{"compound": "Hg2ZnTe3", "space_group": "Imm2, #44", "system": "(010)-oriented surface, 20.6 Å thick", "method": "r2SCAN", "calculated smallest direct gap [eV]": 0.664}
{"compound": "tantalum pentoxide", "space_group": "Cmmm, #65", "system": "(010)-oriented surface, 19.5 Å thick", "method": "GLLB-SC", "calculated smallest direct gap [eV]": 3.782, "lab value": "bulk Ta2O5 (Amm2): band gap 4.0 eV (powder, diffuse reflectance)"}
{"compound": "Li2Bi2Se3S", "space_group": "Imm2, #44", "system": "(100)-oriented surface, 5.6 Å thick", "method": "PBE0@PBE", "calculated smallest direct gap [eV]": 2.225}
{"compound": "La2S3", "space_group": "Pnma", "system": "(010) surface, 6.1 Å film", "method": "HSE06@PBE", "calculated smallest direct gap [eV]": 3.071, "lab value": "bulk La2S3 (γ, Th3P4-defect structure, I-43d): optical gap 2.8 eV"}